When LiF (Fm-3m) is measured, the electron affinity is 1 eV (nanostructure, 15 nm nanocrystalline film on Si(001), not epitaxial, (e). LiF(110) (film thickness 12.9 Å) was studied in DFT-r2SCAN, where its electron affinity equals 0.61 eV. Measurements on Pr2O3 (P-3m1) find a = 3.858, c = 6.012 Å (hexagonal) and a density of 7.07 g/cm³ (hexagonal, printed as relative density). Pr2O3 (P-3m1) was studied in DFT-PBEsol, where its lattice constant a equals 3.780 Å, its lattice constant c equals 5.858 Å, its density equals 7.554 g/cm³, its mean distance to the nearest neighbour equals 2.342 Å and its shortest distance between two atoms equals 2.277 Å. Within DFT-r2SCAN, a neutral H interstitial (Hᵢ) in rhombohedral Ge₄SnSiN₈ (R3m) (28-atom supercell, referenced to the pure elements) (remark: doubtful: it includes the strain energy of another functional's geometry) is found to have a defect formation energy of 1.59 eV. monoclinic GeSi₃ (C2) was studied in GFN1-xTB (tight binding), where its density of states within about 0.4 eV of the Fermi level equals 0.198 states/eV per atom. Experiment gives FeAlF5 (Immm) a volume of 11.71 Å³/atom (diffraction). orthorhombic FeAlF₅ (Immm) was studied in DFT-PBEsol, where its volume equals 11.8 Å³/atom. Zr incorporated on the Hf sublattice (Zr_Hf) in hexagonal HfMoN₂ (P6̄m2) (25% Zr substitution) was studied in DFT-PBEsol, where its lattice constant a equals 2.978 Å, its lattice constant c equals 5.513 Å, its mean distance from the doped site to its 6 nearest neighbours equals 2.271 Å and its change in volume per atom equals 0.428 %. A neutral Ti vacancy in PbTiO3 (P4mm) (30-atom cell, from the pure elements) was studied in DFT (LDA) (remark: doubtful), where its defect formation energy equals 11.92 eV. Within DFT-r2SCAN, B-Ta₂O₅(001) (film thickness 8.1 Å) is found to have an ionization energy of 8.67 eV. Within PW91, hexagonal CdPb(112̄0) (P6̄m2) (film thickness 10.2 Å) is found to have a work function of 3.53 eV. Within PBE+D3(BJ), rhombohedral Bi₂SSeTe (R3m) is found to have an energy of formation of -0.38 eV/atom. Within HSE06@PBE, orthorhombic RbAsO₂ (Pbcm) is found to have a theoretical band gap of 5.21 eV. tetragonal CdZn₄Se₅(100) (I4̄m2) (film thickness 8.2 Å) was studied in Stillinger-Weber (force field), where its surface energy equals 0.90 J/m2. Within DFT (LDA), a neutral O interstitial (Oᵢ) in trigonal ScGe₂SbTe₅ (P3m1) (36-atom supercell, referenced to the pure elements) (remark: doubtful: it includes the strain energy of another functional's geometry) is found to have a defect formation energy of -2.74 eV. Neutral antisite Co on the Si sublattice (Co_Si) (next to 3 Co and 1 Ni) in rhombohedral VCoNiSi₃ (R3m) (24-atom supercell, referenced to the pure elements) was studied in PET-OMat-S (machine-learned potential), where its defect formation energy equals 1.81 eV. Within DFT (LDA), an isolated sheet of 1T-TaS₂ (3-layer stack) is found to have a density of states within about 0.2 eV of the Fermi level of 0.542 states/eV per atom. Within rSCAN, B incorporated on the C sublattice (B_C) (site 2 of 3) in rhombohedral Ta₄NbC₅ (R3̄m) (20% B substitution) is found to have a density of states within about 0.4 eV of the Fermi level of 0.305 states/eV per atom. Within DFT (LDA), the (11-20) surface of GaAlPSb (R3m) (6.2 Å film) is found to have an electron affinity of 4.95 eV. Within DFT-r2SCAN, rhombohedral PbSnO₂(112̄0) (R3m) (film thickness 7.6 Å) is found to have a theoretical band gap of 1.63 eV. Within DFT-HSE06, a neutral P-site vacancy (V_P) (next to 2 Al and 2 Ga) in orthorhombic Ga₄AlP₅ (Imm2) (30-atom supercell) is found to have a theoretical widest gap near the Fermi level of 1.045 eV and a theoretical gap between filled and empty levels of 0.000 eV. tetragonal Sc₃InN₄(110) (P4/mmm) (film thickness 9.1 Å) was studied in DFT-PBE, where its surface energy equals 1.00 J/m2. Within DFT (LDA), monoclinic SnGeSi₂O₈ (C2) is found to have a volume of 13.8 Å³/atom. Measurements on bulk SnSe2 (P-3m1) find a smallest direct gap of 1.62 eV (optical measurement). An isolated sheet of 1T-SnSe₂ (P3̄m1) (3-layer stack) was studied in PBE+D3, where its theoretical smallest direct gap equals 0.932 eV. Cd substituting for Hg in BaHg (Pm-3m) (1 in 16) was studied in DFT-PBE, where its lattice constant a equals 4.212 Å, its mean distance from the doped site to its 8 nearest neighbours equals 3.672 Å and its change in volume per atom equals 0.182 %. Within optB88-vdW, Fe substituting for Cu (next to 2 Ag, 6 Cu and 4 Sn) in AgCu2Sn (P21/m) (6.25% Fe) is found to have a density of states within about 0.4 eV of the Fermi level of 0.318 states/eV per atom, a spin polarisation near the Fermi level of -18.84 %, a net spin moment of the cell of 2.166 μB and a largest spin moment on one atom of 2.062 μB.